First-principles data

compound, symmetry, case, experimental value, method, result
Hf3TiN4, Pm-3m, on the lattice of Hf3ZrN4, -, PBEsol, mean nearest-neighbour (NN) spacing 2.258 angstrom; average distance from the Ti site to its 6 nearest neighbors 2.258 angstrom
Cs2InGaSe4, I-42m, -, -, mBJ, mh* (harmonic average over directions) 0.790 m₀
W2MoN3, "I4/mmm, no. 139", -, -, PBEsol, mean atomic volume 10 Å³ per atom
TiHf2GeO8, "Cm, no. 8", under biaxial strain of -0.5% in the (001) plane, -, PBEsol, strain-induced change in total energy 0.705 meV/atom; average in-plane stress (tensile positive) -1.557 GPa
WMo3, P2/m, +4.5% uniaxial strain along [100], -, EAM (force field), mean atomic volume 16 Å³ per atom
NbTiSr2O6, "P4/mmm, no. 123", under biaxial strain of +0.8% in the (100) plane, -, PBE, mean atomic volume 13 Å³ per atom
CdCl2, "R-3m, no. 166", +3% [1-100]/[0001] shear strain, "unstrained CdCl2 (R-3m): band gap 6.4 eV (single crystal, near-normal-incidence reflectance)", HSE06@PBE, calculated minimum vertical band gap 4.974 eV
Cd6S3Se2Te, "Cm, no. 8", -0.5% [001] uniaxial strain, -, PBEsol, strain-induced change in total energy 0.106 meV/atom; σ_uniaxial (tensile > 0) -0.193 GPa